Simulation summary

Task: estimate the PET-MAD-S 1.6 (machine-learned potential) result for AlB2-type B2Ti (-2.4% uniaxial strain along [1-100]) (remark: without LO-TO splitting).
Answer: maximum zone-center phonon frequency (no LO-TO splitting) 877 cm⁻¹

Task: estimate the PBEsol result for CsCl-type CaHg (remark: without LO-TO splitting).
Answer: maximum zone-center phonon frequency (no LO-TO splitting) 133 cm⁻¹

Q: What does r2SCAN give for ZrNbN (P3m1) (remark: without LO-TO splitting)?
A: The maximum zone-center phonon frequency (no LO-TO splitting) is 506 cm⁻¹.

Q: What does RPBE give for CdZnS2 (P-4m2) (-1.2% biaxial strain in the (001) plane) (remark: without LO-TO splitting)?
A: The maximum zone-center phonon frequency (no LO-TO splitting) is 287 cm⁻¹.

Q: What does LDA give for B2 MgTl (Pm-3m) (remark: without LO-TO splitting)?
A: The maximum zone-center phonon frequency (no LO-TO splitting) is 152 cm⁻¹.

Task: estimate the optB88-vdW result for MoNb (No. 221) (remark: without LO-TO splitting).
Answer: maximum zone-center phonon frequency (no LO-TO splitting) 247 cm⁻¹

Q: What does MACE-MPA-0 (machine-learned potential) give for AlInNSb (No. 160) (remark: without LO-TO splitting)?
A: The maximum zone-center phonon frequency (no LO-TO splitting) is 606 cm⁻¹.

Task: estimate the PBE result for B1 HRb (remark: without LO-TO splitting).
Answer: maximum zone-center phonon frequency (no LO-TO splitting) 394 cm⁻¹

Task: estimate the PBEsol result for CaC2-type BaO2 (at 7.5 GPa) (remark: without LO-TO splitting).
Answer: maximum zone-center phonon frequency (no LO-TO splitting) 943 cm⁻¹
Measurements on BaO2 (I4/mmm) at ambient pressure find a highest zone-centre phonon of 843 cm⁻¹ (powder, Raman).

Task: estimate the PBEsol result for half-Heusler ScNiSb (F-43m) (+2.4% uniaxial strain along [001]) (remark: without LO-TO splitting).
Answer: maximum zone-center phonon frequency (no LO-TO splitting) 248 cm⁻¹

Task: estimate the PBEsol result for AgCl6Cs2Y (No. 225) (remark: without LO-TO splitting).
Answer: maximum zone-center phonon frequency (no LO-TO splitting) 295 cm⁻¹

Task: estimate the r2SCAN result for N3Ta2W (No. 174) (remark: without LO-TO splitting).
Answer: maximum zone-center phonon frequency (no LO-TO splitting) 665 cm⁻¹

Task: estimate the PET-OMAD-S (machine-learned potential) result for WC-type NNb (remark: without LO-TO splitting).
Answer: maximum zone-center phonon frequency (no LO-TO splitting) 540 cm⁻¹

Q: What does PBEsol give for rocksalt PbS (+1.5% biaxial strain in the (001) plane) (remark: without LO-TO splitting)?
A: The maximum zone-center phonon frequency (no LO-TO splitting) is 75 cm⁻¹.
Experiment gives unstrained PbS (Fm-3m) a highest zone-centre phonon of 65.04 cm⁻¹ (300 K, zone-centre TO phonon).

Q: What does PBEsol give for Al2BAs3 (I-4m2) (remark: without LO-TO splitting)?
A: The maximum zone-center phonon frequency (no LO-TO splitting) is 582 cm⁻¹.

Task: estimate the PBEsol result for Cu6IrRh (No. 187) (remark: without LO-TO splitting).
Answer: maximum zone-center phonon frequency (no LO-TO splitting) 264 cm⁻¹

Q: What does PET-OMAD-S (machine-learned potential) give for full-Heusler GaHfPd2 (remark: without LO-TO splitting)?
A: The maximum zone-center phonon frequency (no LO-TO splitting) is 149 cm⁻¹.

Q: What does PBEsol give for C4NbTa2V (No. 123) (remark: without LO-TO splitting)?
A: The maximum zone-center phonon frequency (no LO-TO splitting) is 657 cm⁻¹.

Q: What does PBEsol give for Hg2S3Zn (No. 156) (remark: without LO-TO splitting)?
A: The maximum zone-center phonon frequency (no LO-TO splitting) is 318 cm⁻¹.

Task: estimate the PET-OMAD-S (machine-learned potential) result for Li2MgTl (Fm-3m) (remark: without LO-TO splitting).
Answer: maximum zone-center phonon frequency (no LO-TO splitting) 317 cm⁻¹

Q: What does PBEsol give for As2Be2Ca (No. 164) (remark: without LO-TO splitting)?
A: The maximum zone-center phonon frequency (no LO-TO splitting) is 469 cm⁻¹.

Q: What does PBE give for rocksalt PbSe (remark: without LO-TO splitting)?
A: The maximum zone-center phonon frequency (no LO-TO splitting) is 38 cm⁻¹.
As measured, PbSe (Fm-3m) has a zone-centre TO phonon of 44 cm⁻¹ (300 K).

Task: estimate the PBEsol result for CaZn5 (No. 191) (remark: without LO-TO splitting).
Answer: maximum zone-center phonon frequency (no LO-TO splitting) 240 cm⁻¹

Q: What does PBEsol give for θ-Al2Cu (I4/mcm) (at 3 GPa) (remark: without LO-TO splitting)?
A: The maximum zone-center phonon frequency (no LO-TO splitting) is 341 cm⁻¹.

Task: estimate the PBEsol result for CdPdF6 (R-3) (remark: without LO-TO splitting).
Answer: maximum zone-center phonon frequency (no LO-TO splitting) 575 cm⁻¹

Task: estimate the LDA result for O4SiTi (No. 216) (remark: without LO-TO splitting).
Answer: maximum zone-center phonon frequency (no LO-TO splitting) 1093 cm⁻¹

Task: estimate the LDA result for rocksalt CTa (remark: without LO-TO splitting).
Answer: maximum zone-center phonon frequency (no LO-TO splitting) 568 cm⁻¹

Task: estimate the PBEsol result for cubic H2La (+0.5% biaxial strain in the (001) plane) (remark: without LO-TO splitting).
Answer: maximum zone-center phonon frequency (no LO-TO splitting) 958 cm⁻¹

Q: What does PBEsol give for LiNO3 (No. 167) (remark: without LO-TO splitting)?
A: The maximum zone-center phonon frequency (no LO-TO splitting) is 1410 cm⁻¹.
Measurements on it find a highest zone-centre phonon of 1385 cm⁻¹ (single crystal, polarized Raman spectroscopy).

Task: estimate the r2SCAN result for NiAs-type ScTe (remark: without LO-TO splitting).
Answer: maximum zone-center phonon frequency (no LO-TO splitting) 207 cm⁻¹

Task: estimate the PBEsol result for Cd3MgS4 (P-4m2) (remark: without LO-TO splitting).
Answer: maximum zone-center phonon frequency (no LO-TO splitting) 354 cm⁻¹

Q: What does PBEsol give for fluorite-type Cl2Sr (+1% biaxial strain in the (110) plane) (remark: without LO-TO splitting)?
A: The maximum zone-center phonon frequency (no LO-TO splitting) is 180 cm⁻¹.